DFT results

1. ordered Mg0.75Zn0.25O in P-43m, no. 215, -1.5% biaxial strain in the (001) plane: PBE volume 12.1 Å³ per atom
2. Cu2Zn3O5 in Imm2: SevenNet-l3i5 (machine-learned potential) formation energy -0.99 eV per atom
3. CrPb2O5 in C2/m, +1.6% uniaxial strain along [100]: PBEsol energy relative to the unstrained cell 0.836 meV/atom, uniaxial stress, positive in tension 1.047 GPa
4. Ba2ZrSnO6 in Cmmm, no. 65, on the lattice of Pb2ZrSnO6: LAK computed band gap 4.53 eV [experiment: unstrained BaZr0.5Sn0.5O3 (alloy, Pm-3m): band gap = 4.2 eV (UV-vis diffuse reflectance at room temperature)]
5. nickel phosphorus trisulfide in C2/m, no. 12, -0.5% biaxial strain in the (001) plane: SCAN computed smallest direct gap 1.833 eV [experiment: unstrained NiPS3 (monoclinic, C2/m): band gap = 1.6 eV (approximate)]
6. sodium sulfide in P63/mmc, no. 194: r2SCAN volume 19.9 Å³ per atom [experiment: Na2S (Fm-3m): volume = 23.39 Å³/atom (diffraction)]
7. ordered AlAs0.5Sb0.5 in C222, no. 21, -4.5% uniaxial strain along [100]: PBEsol volume 25.6 Å³ per atom
8. Pt3PdSi4 in Pm, no. 6, -0.75% uniaxial strain along [100]: PBEsol lattice constant a 5.517 Å, lattice constant b 3.593 Å, lattice constant c 5.962 Å, density 11.30 g/cm³, mean distance to the nearest neighbour 2.420 Å, shortest distance from Pt to its first shell of neighbours 2.413 Å
9. Lu2ScAlO6 in P4/mmm: MACE-MPA-0 (machine-learned potential) (remark: without LO-TO splitting) highest zone-center phonon frequency 857 cm⁻¹
10. indium monosulfide in Pnma, no. 62: PBEsol+D3(BJ) (remark: doubtful: it includes the strain energy of another functional's geometry) energy relative to the Pnnm structure 71.57 meV/atom
11. ordered Ba0.5Sr0.5HfO3 in Imm2, no. 44: r2SCAN (remark: doubtful) hole mass (harmonic mean over directions) 2.158 m_e
12. Al3As2Sb in P3m1, -0.75% uniaxial strain along [1-100]: SevenNet-l3i5 (machine-learned potential) volume 25.6 Å³ per atom
13. Fe3Sb in Pm-3m: PBEsol bulk modulus 130 GPa
14. iron(III) bromide in R-3, no. 148, +1.2% biaxial strain in the (0001) plane: HSE03 net magnetic moment 0.00 μB per atom
15. In2Ga3N2As3 in Imm2, no. 44, +0.5% uniaxial strain along [100]: PET-MAD-S 1.6 (machine-learned potential) energy relative to the unstrained cell 0.175 meV/atom, uniaxial stress, positive in tension 0.572 GPa
16. Ba2AlNbO6 in Fm-3m: SevenNet-0 (machine-learned potential) volume 13.2 Å³ per atom
17. Sc2In3AlN6 in Pm, no. 6, +2% uniaxial strain along [100], other dimensions held: r2SCAN computed smallest direct gap 2.075 eV
18. europium digermanide in P6/mmm, no. 191: PBE (remark: doubtful) density of states within about 0.2 eV of the Fermi level 0.372 states/eV per atom, spin polarisation near the Fermi level 16.67 %
19. trivanadium tetrasulfide in P63/m, no. 176, +1.6% uniaxial strain along [11-20]: PBE density of states within about 0.4 eV of the Fermi level 0.614 states/eV per atom, energy relative to the unstrained cell 1.438 meV/atom, uniaxial stress, positive in tension 1.735 GPa
20. CsCu3S2 in P-3m1, -4.5% uniaxial strain along [1-100]: PBE (remark: without LO-TO splitting) highest zone-center phonon frequency 417 cm⁻¹
21. Sr2PbSnO6 in Fm-3m, no. 225: PBEsol lowest optical phonon at the zone centre (negative if imaginary) -204.9 cm⁻¹
22. CrFe4B2Si in I4/mcm, no. 140: PBE computed band gap 0.00 eV
23. ordered In1.5Ga0.5S3 in R3, no. 146: PBEsol computed band gap 0.41 eV
24. WSSe, sheet, +2% uniaxial strain in its plane, at right angles to a shortest lattice vector: PBEsol (remark: without LO-TO splitting) highest zone-center phonon frequency 405 cm⁻¹